| formula | symmetry | case | method | remark | result | experiment |
|---|---|---|---|---|---|---|
| Sr4Ca6Pd3Ir | P1, #1 | - | SOGGA11 | - | calculated band gap 0.00 eV | - |
| A15 Mo3Sn | Pm-3n | - | DFT (r2SCAN) | - | density of states within about 0.4 eV of the Fermi energy 0.554 states/eV per atom | - |
| CdAl2Te4 | P-42m, #111 | germanium at the aluminum position, 1 out of 8 | DFT (LDA) | doubtful: it includes the strain energy of another functional's geometry | substitution energy 1.68 eV | - |
| Ba2Pt2Al | R-3m | (11-20) surface, 8.7 Å film | DFT (PBEsol) | - | surface energy γ 0.69 J/m^2 | - |
| CoPtNi2Al4 | I4/mmm, #139 | neutral antisite platinum on the nickel sublattice, 32-atom host supercell, chemical potentials taken from the elemental phases | DFT (r2SCAN) | - | ΔEf -0.73 eV | - |
| La2Cu9Mn3P7 | P-6 | - | HISS | not the ground state | maximum local spin moment 4.437 μB | - |
| HfZrSn2S8 | I-4m2 | - | hybrid DFT (HSE06) | - | formation enthalpy -0.91 eV atom⁻¹ | - |
| Ba2Bi2O7 | Imma, #74 | antimony at the bismuth position (site 1 of 2), 1 out of 8 | DFT (PBEsol) | doubtful: the average over energy may be far from the value at the Fermi level itself, and can even change the other way | density of states within about 0.4 eV of the Fermi energy 0.153 states/eV per atom | - |
| Hf2Zr3Sb3 | P6_3/mcm, #193 | niobium at the hafnium position, 1 out of 8 | DFT (PBEsol) | - | density of states within about 0.4 eV of the Fermi energy 0.843 states/eV per atom | - |
| (10-11)-oriented CuAl4 surface | R-3m, #166 | 9.7 Å thick film | DFT (r2SCAN) | - | work function φ 4.21 eV | - |
| (100)-oriented TlAuI6 surface | C2/m, #12 | 21.6 Å thick film | DFT (PBEsol) | - | ionisation energy 5.71 eV | - |
| Sc4InAlN6 | P2/m | - | DFT (r2SCAN) | - | calculated maximum gap around the Fermi energy 1.227 eV; calculated gap between the highest occupied and lowest unoccupied levels 1.227 eV | - |
| Ca5Zn2Sb | Fmmm, #69 | neutral antimony monovacancy, 32-atom host supercell, chemical potentials taken from the elemental phases | hybrid DFT (HSE06) | doubtful: it includes the strain energy of another functional's geometry | ΔEf 2.99 eV | - |
| In4GaAs5 | I-4m2, #119 | - | hybrid DFT (HSE06) | - | calculated Eg (direct) 0.426 eV | In0.8Ga0.2As (alloy, zinc blende, F-43m): band gap 0.56 eV (film, 77 K, photoluminescence) |
| BaCuGe3 | - | (100) thin film, thickness: approx. 9 Å, indexing: ordered cell, substitution: Pt for outermost Cu | HSE12+SOC | - | calculated band gap 0.00 eV | - |
| CsAgTeS3 | P21/c | - | HISS+SOC | - | calculated Eg (direct) 2.976 eV | - |
| Ba3Ag2Sn2 | - | (001) thin film, film thickness ~8 Å, plane indexed on the ordered lattice | rMS-RPBEl | - | work function φ 2.48 eV | - |
| Ta5Nb | R-3m | - | DFT (PBEsol) | - | density of states within about 0.4 eV of the Fermi energy 0.971 states/eV per atom; enthalpy of mixing ΔH_mix with respect to pure Fd-3m niobium and Fd-3m tantalum -10.91 meV per atom | - |
| In5GaTeSe5 | P3m1, #156 | germanium at the gallium position, 1 out of 4 | rVV10 | doubtful: the moment doesn't fit the electron count, so bands are partly filled on this k-mesh | total magnetization of the cell 0.556 μB; maximum local spin moment 0.081 μB | - |
| RuNi2Al3 | P-3m1, #164 | neutral nickel monovacancy, 36-atom host supercell, chemical potentials taken from the elemental phases | optB88-vdW | doubtful: it includes the strain energy of another functional's geometry | ΔEf 0.89 eV | - |
| K2N2F | P-1 | C substituting for N, 1 in 14 | DFT (PBEsol) | doubtful: the cell isn't fully relaxed | density of states within about 0.4 eV of the Fermi energy 0.353 states/eV per atom | - |
| MoIr2 | - | (001) film, about 11 Å thick ({0001} on the underlying hexagonal axes), with Co for the outermost Ir | vdW-DF2 | - | magnetization M 0.30 μB/atom | - |
| TaMoCo5Al | Amm2, #38 | - | hybrid DFT (HSE06) | - | cell volume per atom 11.8 Å³ per atom | - |
| BaAg6In6 | C2/m | neutral Ba-on-In antisite (site 1 of 3), 26-atom cell, from the pure elements | DFT (PBEsol) | - | ΔEf 0.66 eV | - |
| InGa5P3Sb3 | P1, #1 | neutral antisite antimony on the gallium sublattice (site 2 of 5), 24-atom host supercell, chemical potentials taken from the elemental phases | DFT (LDA) | doubtful: it includes the strain energy of another functional's geometry | ΔEf 1.61 eV | - |
| VPt4Ni3 | I4/mmm, #139 | neutral interstitial hydrogen atom, 32-atom simulation cell | DFT (PBEsol) | doubtful | total magnetization of the cell 3.784 μB | - |
| PdSn2 | Fm-3m, #225 | - | vdW-DF3-opt1 | doubtful | density of states within about 0.4 eV of the Fermi energy 0.398 states/eV per atom | - |
| SnCd3S4 | I-42m, #121 | - | DFT (r2SCAN) | - | cell volume per atom 27.4 Å³ per atom | - |
| Rb3CrF6 | Fm-3m, #225 | - | DFT (r2SCAN) | - | formation enthalpy -3.11 eV atom⁻¹ | - |
| SnGeSi4 | P3m1 | Mg substituting for Sn (next to 1 Ge and 3 Si), 1 in 6 | DFT (PBEsol) | - | substitution energy 1.05 eV | - |
| In5S7 | C2/m, #12 | neutral indium monovacancy (site 3 of 3), 36-atom simulation cell | PBEsol+D3(BJ) | - | density of states within about 0.4 eV of the Fermi energy 0.089 states/eV per atom | - |
| In4Se3S | Pm, #6 | 2D slab, layer count 1 | HSE06+D3 | - | energy of cleavage 0.19 J/m^2 | - |